Crystal & Space group & System & measured & Theory & Remark & Mean atomic volume [Å³ per atom] \\
\hline
RuNi$_2$Cu$_2$Al$_5$ & P4mm & - & - & DFT (PBEsol) & - & 12.5 \\
thortveitite-type Zn$_2$V$_2$O$_7$ & - & (001)-plane biaxial strain: -1.5% & unstrained Zn2V2O7 (C2/m): volume 12.71 Å³/atom (diffraction) & r2SCAN meta-GGA & - & 11.9 \\
CaInCl6 & Fm-3m & - & - & PET-MAD-S 1.6 (machine-learned potential) & - & 35.9 \\
LiGaMn2O6 & R3 & spins alternating (0001) planes & - & r2SCAN meta-GGA & - & 9.1 \\
TaNb$_2$W$_5$ & Fmmm & - & - & r2SCAN meta-GGA & - & 16.6 \\
TiMoHfO9 & P4mm & - & - & SevenNet-l3i5 (machine-learned potential) & doubtful: it relaxed to a cell whose proportions differ from the given one's by over 8% & 15.9 \\
BaAs$_3$ & P2$_1$/c & - & - & SevenNet-0 (machine-learned potential) & - & 28.4 \\
Hf$_6$SiGe$_5$ & C2 & - & - & r2SCAN meta-GGA & doubtful & 17.8 \\
Cu$_2$CdGeTe$_4$ & I$\bar{4}$2m & - & - & DFT (PBEsol) & - & 27.9 \\
CoGe & P6$_3$/mmc & - & - & DFT (PBEsol) & - & 13.3 \\
B$_5$NAs$_2$Sb$_2$ & R3m & - & - & MACE-MPA-0 (machine-learned potential) & - & 14.5 \\
ordered Sn$_{1.25}$Si$_{0.75}$C & P3m1 & - & - & DFT (PBEsol) & - & 17.3 \\
Ir$_7$Ge$_2$Si$_2$ & P3m1 & - & - & r2SCAN meta-GGA & - & 15.2 \\
Ba2IrO4 & I4/mmm & -1% biaxial strain in the (001) plane & - & DFT (PBEsol) & - & 14.8 \\
B$_4$NP$_2$As & P3m1 & P = 2.5 GPa & - & r²SCAN0 & - & 10.5 \\
InGaAl3Sb5 & R3m & - & - & HSE06 hybrid DFT & - & 30.4 \\